DFT results

Task: estimate the DFT-LDA result for LiFeSi2 in Cmcm.
Answer: formation energy -0.23 eV per atom

Q: What does PET-OMAD-S (machine-learned potential) give for ScAl2B5As8 in Cm?
A: The bulk modulus is 80 GPa.

Q: What does WC give for tantalum mononitride (TaN) in #194?
A: The volume is 10.5 Å³ per atom.
Experiment gives it a volume of 9.89 Å³/atom (diffraction).

Q: What does GGA-PBE give for Cu2TaNbS6 in #26 (uniaxial [010] strain of +1.6%, laterally clamped)?
A: The mean distance to the nearest neighbour is 2.295 Å, the shortest distance from Ta to its first shell of neighbours is 2.293 Å and the longest distance from Ta to its first shell of neighbours is 2.823 Å.